| crystal | symmetry | system | theory | remark | result | expt. |
|---|---|---|---|---|---|---|
| Ga4Te2SeS | R3m | - | PET-OMAD-S+D3(BJ) (machine-learned potential) | - | average volume per atom 24.6 Å³/atom | - |
| CsRb2Ag3As2 | R-3m | -1.5% biaxial strain in the (0001) plane | PBEsol | - | hole conductivity effective mass (directional harmonic mean) 0.482 m₀; E_strain 1.807 meV per atom; mean biaxial stress (tension positive) -0.619 GPa | - |
| TiCu2Al | P63/mmc | - | PBEsol | - | average volume per atom 13.7 Å³/atom | TiCu2Al (Fm-3m): volume 13.66 Å³/atom (diffraction) |
| WCo3Si5 | I-4m2 | - | GFN1-xTB (tight binding) | - | lowest ω_opt(Γ) (< 0 if imaginary) 82.45 cm^-1 | - |
| Nb4Pt3Rh | Pmmm | - | PBEsol | - | E_form -0.63 eV atom⁻¹ | - |
| Co2PdPtNi5 | P-1 | P-1 order with 0% unlike pairs | HSEsol | doubtful: the cells may be in different spin or electronic states, so their differences needn't come from the stated change | average DOS within approximately ±0.4 eV of the Fermi level 0.316 states/eV per atom; spin polarization near the Fermi level -37.97 %; max. atomic spin moment m_s 2.277 μ_B | - |
| La2Ir4GeSn3 | P-4m2 | - | TM | - | average DOS within approximately ±0.2 eV of the Fermi level 0.598 states/eV per atom | - |
| In5Al2N3As4 | R3m | - | PBEsol | - | E_form -0.03 eV atom⁻¹ | - |
| Ni5GaP | P4/mmm | -1.6% biaxial strain in the (100) plane | SCAN+rVV10 | - | theoretical band gap 0.00 eV | - |
| Mg6SnSSe6 | R3m | - | r²SCAN | - | average volume per atom 21.1 Å³/atom | - |
| Mn2GaS4 | Fd-3m | - | PBEsol | not the ground state; without LO-TO splitting | top zone-centre optical mode 350 cm^-1 | - |
| ScPt2Co | P4/mmm | - | SevenNet-l3i5 (machine-learned potential) | - | average volume per atom 15.2 Å³/atom | - |
| Ca2Pd2Sn3Pb | Cm | - | PET-OMat-S (machine-learned potential) | without LO-TO splitting | top zone-centre optical mode 164 cm^-1 | - |
| In4NPSb2 | R3m | +3% biaxial strain in the (0001) plane | r²SCAN | - | perpendicular strain ε_⊥ along the (0001) normal -1.829 % | - |
| MgHg2Be2Te5 | R3m | at 4 GPa | r²SCAN | - | hole conductivity effective mass (directional harmonic mean) 0.338 m₀ | - |
| ZnS (zinc sulfide) | P6_3mc | +3% biaxial strain in the (0001) plane, other dimensions held | HSE06@PBE | - | theoretical band gap 2.91 eV | unstrained ZnS (zincblende, F-43m): band gap 3.54 eV (300 K, direct) |